Computed values

BaSeBr in Immm; r2SCAN; direction-averaged hole mass mh (harmonic mean): 1.984 m_e
Ca2HfTiO6 in I4/m, at 1.5 GPa; HSE06; volume: 11.9 Å³ per atom
cubic Y2Mo2O7 in Fd-3m, no. 227, under an applied pressure of 15 GPa; PBEsol+DMFT; largest paramagnetic-state d-shell local moment at long times: 1.554 μB; max. d-shell μ_inst: 2.097 μB
rhombohedral Ti4MnSe8 in R-3m, no. 166; PET-OMat-S (machine-learned potential); formation energy from the elements: -1.02 eV per atom
Sr2CuInO3S in P4/nmm; HSE06; lattice constant a: 4.096 Å; length of lattice vector c: 15.57 Å; ρ_calc: 5.512 g cm⁻³; mean nearest-neighbour distance: 2.268 Å; vs expt.: a = 4.092 Å (powder XRD)
tetragonal Mn2FePtPd2 in P4mm, no. 99, uniaxial strain ε = -1.5% along [110]; PBEsol+DMFT (remark: not the ground state); largest paramagnetic-state d-shell local moment at long times: 4.015 μB; max. d-shell μ_inst: 4.099 μB
monoclinic K4NiPdS4 in C2/m, no. 12; r2SCAN50; calculated Eg: 4.81 eV
tetragonal Rb4HfTe4 in I-42m, no. 121; SevenNet-0+D3(BJ) (machine-learned potential); formation energy from the elements: -0.86 eV per atom
monoclinic Sr2CaMgCu4Sb4 in C2/m, no. 12, (001)-plane biaxial strain: -1%; r2SCAN; calculated Eg: 0.00 eV
Na4TeO5 in I4, +1% biaxial strain in the (110) plane, other dimensions held; HSE06; CBM effective mass: 0.48 m_e
trigonal YGeTaO6 in P-31m, no. 162; SevenNet-l3i5 (machine-learned potential); aggregate shear-wave velocity VS: 3.106 km/s; Debye temperature (elastic): 443.5 K
wurtzite GaP; DD-RSH-CAM; calculated minimum direct band gap: 2.186 eV; vs expt.: GaP (P63mc): band gap 2.19 eV (nanostructure, film, 10 K, photoluminescence excitation)
rhombohedral CdGa4Sb4S in R3m, no. 160, uniaxial strain ε = +2.4% along [11-20]; HSE06; lattice constant a: 4.317 Å; length of lattice vector c: 52.42 Å; ρ_calc: 5.281 g cm⁻³; mean nearest-neighbour distance: 2.580 Å; shortest center-to-vertex distance in the Ga coordination polyhedron: 2.319 Å; distance from Ga to its farthest first-shell neighbor: 2.667 Å
Sr3NbN3 in Cmcm, on the lattice of Ca3NbN3; TASK (remark: doubtful); direction-averaged hole mass mh (harmonic mean): 1.787 m_e
cubic LiCoC4O4 in P-43m, no. 215; PET-OMat-S (machine-learned potential); volume: 17.9 Å³ per atom
TaVSi2As2 in P4mm, +1.2% biaxial strain in the (110) plane; r2SCAN; lattice constant a: 3.460 Å; length of lattice vector c: 7.761 Å; ρ_calc: 7.829 g cm⁻³; mean nearest-neighbour distance: 2.558 Å; shortest center-to-vertex distance in the V coordination polyhedron: 2.561 Å; distance from V to its farthest first-shell neighbor: 2.743 Å
monoclinic AlTa2W5 in Pm, no. 6; MACE-MPA-0 (machine-learned potential); B0: 274 GPa
cubic BN in F-43m, no. 216; LDA; direction-averaged hole mass mh (harmonic mean): 0.524 m_e
tetragonal U2N2Te in I4/mmm, no. 139; PBEsol; volume: 18.1 Å³ per atom; vs expt.: volume 19.80 Å³/atom (diffraction)
AgFe2SbTe4 in Ama2; r2SCAN (remark: not the ground state); average DOS within approximately ±0.4 eV of the Fermi level: 0.463 states/eV per atom; spin polarisation near the Fermi level: -52.24 %; largest on-site spin moment: 3.439 μB; relative energy vs. I-42m ordering: -10.78 meV atom⁻¹
rhombohedral LaSn2BiO6 in R-3, no. 148, uniaxial strain ε = +0.5% along [11-20]; HSE06@PBE (remark: doubtful: the k-points may have missed a band edge, or a crossing of bands); calculated Eg: 2.18 eV
trigonal LaBiCu2O4 in P-3m1, no. 164; r2SCAN; direction-averaged hole mass mh (harmonic mean): 2.317 m_e; VRH shear modulus G: 23.06 GPa; isotropic Young's modulus in the Voigt–Reuss–Hill (VRH) scheme: 64.65 GPa; elastic tensor component C11: 154.1 GPa; elastic tensor component C12: 71.77 GPa
cubic CuBC4N4 in P-43m, no. 215, +2% biaxial strain in (110), no Poisson relaxation; HSE06+BSE; Eb^exc of the direct-exciton ground state: 1.637 eV; EX (lowest bright state): 3.262 eV; n_BSE(589 nm): 1.898
fcc Ar, under an applied pressure of 1.5 GPa; LDA; calculated minimum direct band gap: 8.714 eV; vs expt.: Ar (solid, Fm-3m) at ambient pressure: band gap 14.17 eV (Wannier exciton series limit, exciton absorption spectra)
orthorhombic CdPb4SeTe4 in Imm2, no. 44; r2SCAN; CBM effective mass: 0.24 m_e
tetragonal TaPdNi2 in P4/mmm, no. 123; PET-OMat-S (machine-learned potential); volume: 13.5 Å³ per atom
rhombohedral Ca2Pd3As in R-3m, no. 166; PET-OMat-S (machine-learned potential); B0: 82 GPa
CdI2-type HfSe2, uniaxial strain ε = +1.5% along [1-100]; r2SCAN+D3(BJ); direction-averaged hole mass mh (harmonic mean): 0.553 m_e; E_strained − E_unstrained: 2.020 meV atom⁻¹; uniaxial stress (tension positive): 1.769 GPa
chalcopyrite CuGaTe2 in I-42d, no. 122; LDA; volume: 25.9 Å³ per atom
trigonal NbMo3Se2Te6 in P3m1, no. 156; r2SCAN+rVV10; volume: 24.8 Å³ per atom
rhombohedral RbAmO2F2 in R-3m, no. 166, (11-20)-plane biaxial strain: +0.75%; HSE12s; largest on-site spin moment: 3.594 μB
trigonal AuIn2SnBi in P3m1, no. 156; WC; volume: 26.7 Å³ per atom